DFT results

- Ta2O3Se in P3m1: r²SCAN calculated E$_{gap}$ 0.00 eV
- GaAl2Sb3 in P3m1, (11-20) surface, 4.3 Å film: r2SCAN+rVV10 ionization potential 5.24 eV
- rutile WO2 in P42/mnm, (100) surface, 15.0 Å film: GGA-PBE mean NN distance 1.950 Å, z$_{max}$ − z$_{min}$ of the slab's atomic positions 15.06 Å, minimum interatomic distance 1.873 Å
- Mo$_{2}$WTe$_{6}$, two-dimensional (2D) nanosheet: LAK conduction band minimum below the vacuum level 3.46 eV
- ordered AlP$_{0.5}$Sb$_{0.5}$ in R3m, rhombohedral, (11$\bar{2}$0) face, 10.3 Å film: rSCAN ionization potential 5.22 eV
- Be3Zn3S4Se2 in Cm: SevenNet-0 (machine-learned potential) (remark: without LO-TO splitting) top zone-centre optical mode 529 cm^-1
- cubic perovskite KNiF$_{3}$, K-site Ba (Ba$_\text{K}$), 25% Ba: r²SCAN (remark: doubtful: the cells may be in different spin or electronic states, so their differences needn't come from the stated change) M$_{tot}$ per cell 7 μB
- ScVAs2Br2 in Pm, sheet, 2 layers: rev-vdW-DF2 calculated E$_{gap}$ 0.55 eV
- tetragonal HfO$_{2}$, (100) face, 3.6 Å film: revPBE conduction band minimum below the vacuum level 2.07 eV [experimental value: HfO2 (phase not stated): electron affinity 2.7 eV]
- alpha-Ga, (010) face, 11.6 Å film: PBE+D3(BJ) (remark: doubtful) electronic DOS in a window of about ±0.2 eV centered on the Fermi energy 0.563 states/eV per atom
- 1T-SnSe2 in P-3m1, sheet, 1 layer: HSE06@PBE calculated lowest direct bandgap 1.777 eV [experimental value: bulk SnSe2 (CdI2 type (C6), P-3m1): smallest direct gap 1.62 eV (direct transition, optical absorption)]
- Ca$_{2}$NF in R$\bar{3}$m, rhombohedral: GGA-PBEsol calculated E$_{gap}$ 1.89 eV
- ordered Al$_{2}$P$_{0.5}$Sb$_{0.5}$Bi in P3m1, trigonal, (11$\bar{2}$0) face, 8.7 Å film: r²SCAN (remark: doubtful: it includes the strain energy of another functional's geometry) surface energy per unit area 0.40 J/m2
- Sc$_{2}$AlN$_{3}$ in P$\bar{3}$m1, trigonal, (10$\bar{1}$0) face, 10.7 Å film: vdW-DF calculated E$_{gap}$ 0.95 eV
- wurtzite CdS: SevenNet-l3i5 (machine-learned potential) V/N 26.2 A^3/atom [experimental value: volume 25.12 Å³/atom (diffraction)]
- Ru$_{2}$Fe$_{4}$CoNi$_{5}$ in I4mm, tetragonal: PET-OMat-S (machine-learned potential) Hill-averaged shear modulus G$_{H}$ 90.44 GPa, VRH-averaged elastic modulus E 234.4 GPa, maximum zone-centre phonon frequency ω$_{max}$ of the modelled cell 272.9 cm^-1, ν$_{H}$ 0.296, speed of sound (longitudinal, polycrystalline) 5.818 km/s, polycrystalline shear wave velocity 3.131 km/s